Calculated properties

When ZnGa2GeN4 in Pmn21 is calculated with r2SCAN meta-GGA, the formation enthalpy is -0.5 eV/atom.
We ran r2SCAN, of the electrons alone, at long wavelengths on NbV3O10 in I4/mmm and found that its birefringence magnitude is 0.253 and its index of refraction (n) is 2.630.
When CdInAlTe4 in I-4 is calculated with r2SCAN+rVV10, the total magnetic moment per atom is 0.0 Bohr magnetons per atom.
When Sr2TiGeO6 in P4/mmm is calculated with r2SCAN+rVV10, the calculated density is 5.70 g cm⁻³, the decomposition energy (negative if stable) is 22 meV atom⁻¹ and the cohesive energy is 6.01 eV/atom.
We ran a learned potential, harmonic, on a structure that the potential relaxed and DFT didn't on BiGaO3 in Amm2 and found that its frequency of the softest zone-centre optic mode with a machine-learning interatomic potential (negative when imaginary) is 61 1/cm, its MLIP highest zone-center phonon frequency without the non-analytical correction is 678 1/cm, its lowest phonon frequency at cell-doubling wavevectors from a machine-learning potential (negative if imaginary) is -65 1/cm, its wavenumber of the largest imaginary mode from a machine-learned force field (written as negative, 0 if absent) is -65 1/cm and its maximum phonon frequency (machine-learning potential) is 745 1/cm.
We ran r2SCAN meta-GGA on YTcRu in Cmcm and found that its relative spread of the superconducting gap over the Fermi surface (r2SCAN, with any SOC correction) is 57 %, its r2SCAN London penetration depth λL in the clean limit, including any SOC correction is 62 nm, its clean-limit coherence length (r2SCAN, with any SOC correction) is 163 nm, its electron–phonon coupling constant times mean square phonon energy (r2SCAN, including any spin–orbit correction) is 158 meV² and its logarithmic moment ω_log of the Eliashberg spectral function at the r2SCAN level, after any spin-orbit correction is 13.9 meV.
When LiMg2Nb3B12 in P6/mmm (spin-orbit: if heavy) is calculated with r2SCAN meta-GGA, the ωln is 43.5 meV, the r2SCAN London penetration depth λL in the clean limit, including any SOC correction is 43 nm, the clean-limit coherence length (r2SCAN, with any SOC correction) is 2408 nm and the electron–phonon coupling constant times mean square phonon energy (r2SCAN, including any spin–orbit correction) is 1142 meV².
When ScIn5S9 in P63cm (carriers: electrons) is calculated with HSE06 with spin-orbit coupling where it matters, over all directions, the CBM effective mass is 0.52 mₑ.
When 1T-titanium ditelluride is calculated with r2SCAN meta-GGA, the K0 is 21 GPa. Experimentally, it has a bulk modulus of 28.6 GPa (1T, CdI2-type trigonal, powder, high-pressure synchrotron XRD).
When Cs2Cd3Te4 in Ibam is calculated with r2SCAN+rVV10, without spin-orbit coupling, the CBM effective mass is 0.22 mₑ.
When CsMoF4 in P21/c (temperature: 300) is calculated with r2SCAN meta-GGA (remark: without scattering by spins), the r2SCAN Boltzmann-transport lattice thermal conductivity κl along the best-conducting direction at 300 K is 0.75 W/m-K, the isotopically pure average lattice thermal conductivity at 300 K (r2SCAN, BTE) is 0.64 W/m-K, the BTE-calculated LTC along the a axis at 300 K using r2SCAN is 0.49 W/m-K, the b-axis κl at T = 300 K obtained by solving the BTE with the r²SCAN functional is 0.75 W/m-K and the r2SCAN BTE lattice thermal conductivity along c at 300 K is 0.67 W/m-K.
When Na3(CN2)(N3) in Pm-3m is calculated with r2SCAN meta-GGA, the electronic dielectric constant is 2.51, the frequency of the lowest Γ-point optical mode is 53 1/cm, the highest Γ-point phonon frequency including LO–TO splitting is 2129 1/cm and the reciprocal effective permittivity for polarons (1/ε∞ − 1/ε0) is 0.234.
We ran r2SCAN+rVV10 on KLaCd2Te2S2 in P-3m1 and found that its total magnetic moment per atom is 0.0 Bohr magnetons per atom.
When SrZnTaN3 in Cc is calculated with HSE06 hybrid DFT, the calculated direct band gap is 3.98 eV, the calculated SOC-corrected band gap is 3.69 eV, the calculated density is 6.76 g cm⁻³ and the decomposition energy (negative if stable) is -2 meV atom⁻¹.
We ran r2SCAN meta-GGA on 3R-LaCuO2 and found that its optical dielectric constant calculated with r2SCAN is 4.57.
When CuZnAsO4 in Pnma is calculated with r2SCAN+U, the total magnetic moment per atom is 0.0 Bohr magnetons per atom.